Formula & Space group & Case & Theory & Remark & Result & measured \\
\hline
cadmium gallium niobium oxide Cd$_{2}$GaNbO$_{6}$ & P4/mmm & - & SevenNet-l3i5 (machine-learned potential) & - & lowest ω$_{opt}$(Γ) (< 0 if imaginary) -148.6 cm^-1 & - \\
ordered Sn$_{0.5}$Ge$_{0.5}$Te & C2/m & -0.75% biaxial strain in the (100) plane & PBE & - & mean atomic volume 29.9 Å^3/atom & - \\
intermetallic SrAl$_{2}$Ag & P4/mmm & - & PBE+D4 & doubtful & Fermi-surface average of v$_{F}$ 7.450 10⁵ m/s & - \\
yttrium aluminum nitride YAl$_{4}$N$_{5}$ & R$\bar{3}$m & -1% biaxial strain in the (10-10) plane & PET-MAD-S 1.6+D3(BJ) (machine-learned potential) & - & mean atomic volume 9.2 Å^3/atom & - \\
PtNiCu2Al4 & Pmmm & - & r2SCAN+rVV10 & doubtful: it includes the strain energy of another functional's geometry & formation enthalpy -0.54 eV atom⁻¹ & - \\
SnWS5 & C2 & - & HSE06@PBE & - & theoretical band gap E$_{g}$ 0.79 eV & - \\
ordered CuIn$_{0.5}$Ga$_{0.5}$O$_{2}$ & C2/m & -1% uniaxial strain along [001] & PET-OMAD-S (machine-learned potential) & - & mean atomic volume 12.2 Å^3/atom & - \\
rutile TaO$_{2}$ & P4$_{2}$/mnm & - & PBE & - & formation enthalpy -2.55 eV atom⁻¹ & - \\
LiMgN & Pnma & - & PET-OMAD-S (machine-learned potential) & - & mean atomic volume 10.4 Å^3/atom & - \\
tantalum aluminum carbide Ta$_{4}$AlC$_{3}$ & P6$_{3}$/mmc & - & PBEsol & - & electronic density of states near the Fermi level (within about 0.4 eV) 0.303 states/eV per atom & - \\
orthorhombic NiGe & Pnma & - & r²SCAN & - & electronic density of states near the Fermi level (within about 0.2 eV) 0.285 states/eV per atom & - \\
SnSi7C8 & P3m1 & - & SevenNet-0 (machine-learned potential) & - & shear modulus (VRH average) 109.3 GPa; aggregate Young's modulus Y (VRH) 275.6 GPa; elastic stiffness constant C$_{11}$ 334.6 GPa; elastic stiffness constant C$_{12}$ 121.2 GPa; elastic stiffness constant C$_{13}$ 105.8 GPa; elastic stiffness constant C$_{33}$ 400.0 GPa & - \\
intermetallic PtNi$_{3}$ & Cmmm & - & PBEsol & - & net magnetic moment μ 0.54 Bohr magnetons per atom & Ni0.75Pt0.25 (alloy): saturation moment per atom = 0.44 μB \\
rodolicoite (FePO$_{4}$) & - & -1% biaxial strain in the (11-20) plane & PBEsol & not the ground state & largest on-site spin moment 3.960 Bohr magnetons; strain energy per atom 0.749 meV atom⁻¹; average in-plane stress (tensile positive) -0.507 GPa & FePO4 (Pnma): ordered moment = 4.15 μB (for Fe, at 2 K, by neutron diffraction, on a powder) \\
Pb3Zn3S2Se4 & P4mm & - & r²SCAN & - & mean atomic volume 24.4 Å^3/atom & - \\
cadmium vanadium oxide CdV$_{2}$O$_{6}$ & C2/m & - & LAK & - & CBM effective mass 3.97 mₑ & - \\
tantalum oxide Ta$_{2}$O$_{5}$ & C2/m & -1% biaxial strain in the (100) plane & PBE & - & theoretical band gap E$_{g}$ 3.19 eV & unstrained Ta2O5 (phase not stated): band gap = 3.9 eV \\
B20 MnSi & P213 & +3% biaxial strain in the (111) plane, other dimensions held & PBE & - & theoretical band gap E$_{g}$ 0.00 eV & unstrained MnSi (P213): band gap = 0 eV (a metal, no gap) \\
intermetallic MnFe$_{4}$Pt$_{2}$Co$_{3}$ & Pm & - & PBEsol & - & electronic density of states near the Fermi level (within about 0.2 eV) 0.583 states/eV per atom; spin polarization near the Fermi level -38.71 %; largest on-site spin moment 3.550 Bohr magnetons & - \\
SiO$_{2}$ & P6$_{3}$22 & +1.2% biaxial strain in the (0001) plane & PBEsol & doubtful & reciprocal of the direction-averaged inverse hole effective mass 1.654 mₑ & - \\
hexagonal diamond Sn & P6$_{3}$/mmc & - & PBE & - & lowest ω$_{opt}$(Γ) (< 0 if imaginary) 28.58 cm^-1 & - \\
tin lead silicide Sn$_{6}$PbSi$_{3}$ & Cm & - & r²SCAN & doubtful & electronic density of states near the Fermi level (within about 0.2 eV) 0.021 states/eV per atom & - \\
hafnium tungsten nitride HfWN$_{2}$ & P$\bar{6}$ & - & PBE & - & formation enthalpy -1.09 eV atom⁻¹ & - \\
ordered Ga$_{0.25}$Sc$_{0.75}$N & Imma & - & LDA (VWN) & doubtful: it includes the strain energy of another functional's geometry & energy relative to the ordered P4/mmm structure 0.683 meV atom⁻¹ & - \\